According to DFT-LDA, orthorhombic platinum silicide [Pnma] (remark: doubtful: it includes the strain energy of another functional's geometry) has a ΔHf of -0.73 eV atom⁻¹. Measurements on it find a formation enthalpy of -120 kJ/mol (298.15 K). At the GGA-PBEsol level, a film with its surfaces parallel to the (10-10) planes of Cu5Al (thickness ≈ 8 Å, indexed as {11-20} in the underlying hexagonal cell, Ag substituted for the outermost Cu) shows a work function Φ of 4.32 eV.